First-principles data

r²SCAN run on tetragonal CuGe2Ta (space group P4/nmm), neutral germanium on the copper site (Ge(Cu)), supercell of 32 atoms finished: average outward displacement of the defect's nearest neighbors = 0.055 Å, displacement d_max of the most displaced host atom = 0.154 Å
PBE0 run on monoclinic Hf3O8Ti (space group Pm), lanthanum at the hafnium position (La(Hf)) (site 3 of 3), 1 in every 12 substituted (remark: doubtful) finished: calculated widest band gap in the vicinity of the Fermi level = 2.802 eV
r²SCAN run on orthorhombic Ag2GeS3 (space group Cmc2_1), indium at the germanium position (In(Ge)), 1 in every 6 substituted finished: substitutional energy = -0.14 eV
PET-MAD-S 1.6 (machine-learned potential) run on orthorhombic AlCa2Ga7 (space group C222) finished: cell volume per atom = 19.9 Å3/atom
HSE run on tetragonal CsCuF3 (space group P4/mbm), (100) surface, 12.9-Å-thick slab (remark: doubtful: this k-mesh is coarse for a metal) finished: electron affinity χ = 4.25 eV
r²SCAN+rVV10 run on tetragonal MgNiSi (space group P4/nmm), neutral silicon on the magnesium site (Si(Mg)), relative to the pure elements, supercell of 48 atoms (remark: doubtful) finished: defect formation energy = 1.03 eV
PET-OMat-S (machine-learned potential) run on tetragonal CoRh (space group P4/mmm), (101) surface, 10.5-Å-thick slab finished: specific surface energy = 1.85 J m-2
PET-OMat-S (machine-learned potential) run on monoclinic Hg4SSeTe6Zn4 (space group Cm) finished: Voigt–Reuss–Hill shear modulus = 16.24 GPa, E_Hill = 42.90 GPa, maximum zone-centre vibrational frequency of the computational cell = 239.5 cm⁻¹, mixing energy relative to Zn2Hg2SeTe3 and Zn2Hg2STe3 in the P3m1 structure = -0.427 meV/atom, Poisson's ratio (Voigt–Reuss–Hill average) = 0.321, longitudinal sound velocity v_l (polycrystalline) = 3.087 km s⁻¹
LDA run on CaTi2Ga4 (space group I4/mmm), (100) surface, 3.4 Å film (remark: doubtful) finished: DOS near E_F (about ±0.2 eV) = 1.152 states/eV per atom
r²SCAN+D3(BJ) run on Ag2CdSiSeTe3 (space group Cm), (010) surface, 8.8 Å film (remark: doubtful: it includes the strain energy of another functional's geometry) finished: specific surface energy = 0.49 J m-2
HSEsol run on orthorhombic TiV3 (space group Cmcm), (001) surface, 10.5-Å-thick slab finished: work function = 4.69 eV
r²SCAN+rVV10 run on tetragonal Br5Cs3Fe (space group I4/mcm), chlorine at the bromine position (Cl(Br)) (next to 1 Fe), 1 in every 20 substituted finished: total spin moment per cell = 16 Bohr magnetons, largest local magnetic moment (spin contribution) = 3.499 Bohr magnetons
LDA+U run on tetragonal BiGd2O2 (space group I4/mmm) finished: DOS near E_F (about ±0.4 eV) = 0.127 states/eV per atom, spin polarisation in the vicinity of the Fermi level = -0.86 %, largest local magnetic moment (spin contribution) = 6.866 Bohr magnetons
mBEEF run on tetragonal Ag2InMg2 (space group P4/mbm), (100) surface, 3.8-Å-thick slab (remark: doubtful: it includes the strain energy of another functional's geometry) finished: specific surface energy = 0.82 J m-2
r²SCAN+rVV10 run on cadmium silicon diphosphide chalcopyrite, tantalum at the cadmium position (Ta(Cd)), 1 in every 10 substituted finished: total spin moment per cell = 1 Bohr magnetons, largest local magnetic moment (spin contribution) = 0.432 Bohr magnetons
r²SCAN0 run on CrI3 (space group P-31m) finished: calculated widest band gap in the vicinity of the Fermi level = 2.585 eV, calculated HOMO-LUMO energy gap ΔE_HL = 2.585 eV, largest local magnetic moment (spin contribution) = 3.363 Bohr magnetons; vs measured: CrI3 (R-3): ordered moment 3 μB (for Cr, 4 K, neutron powder diffraction); CrI3 (phase not stated): optical gap 1.3 eV (single crystal, 1.5 K, absorption edge, in saturating magnetic field, optical absorption)
r²SCAN run on orthorhombic SSeW (space group Pnma), atomically thin sheet, 2-layer-thick film finished: electron affinity χ = 3.79 eV
r²SCAN run on tetragonal GaRu4Zr3 (space group P4/mmm), neutral gallium on the zirconium site (Ga(Zr)) (8-fold site), relative to the pure elements, supercell of 32 atoms finished: defect formation energy = 0.62 eV
r²SCAN run on rhombohedral Co6Ti7 (space group R-3m) finished: lattice constant a = 4.910 Å, c = 24.60 Å, density = 6.682 g cm⁻³, mean distance to the closest neighbouring atom = 2.476 Å, minimum interatomic distance = 2.395 Å
GGA-PBEsol run on monoclinic Nb2Ta3W5 (space group P2/m), neutral tungsten on the tantalum site (W(Ta)) (next to 1 Nb, 3 Ta and 4 W), relative to the pure elements, supercell of 40 atoms finished: defect formation energy = -0.15 eV
B3PW91 run on monoclinic I4In2KNa (space group P2/m), neutral argon interstitial (Ar(i)), supercell of 32 atoms finished: calculated widest band gap in the vicinity of the Fermi level = 3.280 eV, calculated HOMO-LUMO energy gap ΔE_HL = 3.280 eV
HSE run on tetragonal Rh2Ti2Y (space group I4/mmm), neutral titanium on the rhodium site (Ti(Rh)), relative to the pure elements, supercell of 25 atoms (remark: doubtful: it includes the strain energy of another functional's geometry) finished: defect formation energy = 3.13 eV
HSE run on orthorhombic diindium trisulfide (space group Imm2), (110) surface, 11.2-Å-thick slab finished: calculated minimum direct energy gap = 2.835 eV; vs measured: bulk In2S3 (β, tetragonal, spinel type, I41/amd): smallest direct gap 2.03 eV
GGA-PBEsol run on CsF2, thin (001)-oriented layer, film thickness ~11 Å finished: calculated band gap = 0.00 eV
GGA-PBEsol run on tetragonal Co4NiSi5 (space group P4/m), silver at the nickel position (Ag(Ni)), 1 in every 4 substituted finished: DOS near E_F (about ±0.4 eV) = 0.554 states/eV per atom, spin polarisation in the vicinity of the Fermi level = -2.80 %, total spin moment per cell = 2.76 Bohr magnetons, largest local magnetic moment (spin contribution) = 0.186 Bohr magnetons
WC run on triclinic AlGaP2Se4Te4 (space group P1) (remark: doubtful: it relaxed to a cell whose proportions differ from the given one's by over 8%) finished: cell volume per atom = 28.8 Å3/atom
HSE run on tetragonal CoGaMn (space group I4mm), (100) surface, 4.4-Å-thick slab finished: DOS near E_F (about ±0.2 eV) = 0.223 states/eV per atom, spin polarisation in the vicinity of the Fermi level = 59.86 %, largest local magnetic moment (spin contribution) = 4.175 Bohr magnetons
r²SCAN run on trigonal carborundum (space group P3m1), ruthenium at the silicon position (Ru(Si)) (site 5 of 5), 1 in every 20 substituted finished: lattice constant a = 3.090 Å, c = 12.66 Å, average distance from the dopant site to its 4 nearest neighbors = 1.984 Å, atomic volume change ΔΩ/Ω_0 = 1.358 %
r²SCAN+SOC run on tetragonal As2Rh2Sr (space group I4/mmm), (101) surface, 11.4-Å-thick slab finished: DOS near E_F (about ±0.2 eV) = 0.402 states/eV per atom
HISS run on cubic CoRhSnZn (space group F-43m), (110) surface, 8.6-Å-thick slab (remark: doubtful) finished: work function = 4.76 eV
HSE run on Co2AgAl (space group P-6m2), (11-20) surface, 5.3 Å film finished: work function = 4.16 eV
r²SCAN run on NaLi2LaP2 (space group P-3m1) finished: m_h* (harmonic average over directions) = 0.496 m_0